First-principles data

Compound  Space group  System  Theory  Bulk modulus [GPa]  measured
Ni2Ga3Ge  No. 160  -  r²SCAN  125  -
SmCu4P2  No. 136  -  r²SCAN  129  -
La4Bi2Te  P4/mmm  -  r²SCAN+rVV10  49  -
CuAl3P2Se2  No. 115  -  r²SCAN  81  -
CaZn2Al2  I4/mmm  -  r²SCAN  69  -
FeCr8Mo7F48  R-3  -  r²SCAN  31  -
Ni5Ge3  No. 15  -  r²SCAN  178  -
ScMn2Al5  I4/mmm  no spin  r²SCAN  115  -
LaAg2Zn3  No. 191  -  r²SCAN  85  -
Co5Al6  No. 71  -  r²SCAN  152  -
hafnium monochloride  No. 166  -  r²SCAN+rVV10  48  -
Cs2ZrO3  Cmcm  -  r²SCAN+rVV10  51  -
Ca16Cr15VO48  P-1  -  r²SCAN+U  193  -
NaH8BC4O4  No. 15  -  r²SCAN+rVV10  14  -
K-phase YSiO2N  C2/c  -  r²SCAN  126  -
Y4Ti3SnO14  R-3m  -  r²SCAN+U  198  -
Tb3B2N4  Immm  -  r²SCAN  176  -
CrGeO4  No. 109  -  r²SCAN+U  255  -
Zr2CdAl  No. 123  -  r²SCAN  101  -
Fe13Ge2  No. 2  -  r²SCAN  160  -
Zr3Te2  I4/mmm  -  r²SCAN+D4  47  -
SbTe  No. 225  -  r²SCAN+rVV10  58  -
cadmium orthosilicate  No. 62  -  r²SCAN  124  Cd2SiO4 (Fddd): bulk modulus = 119.2 GPa (single crystal, 298 K, single-crystal X-ray diffraction in a diamond-anvil cell to 9.51 GPa)
RbBS3  P21/c  -  r²SCAN+rVV10  22  -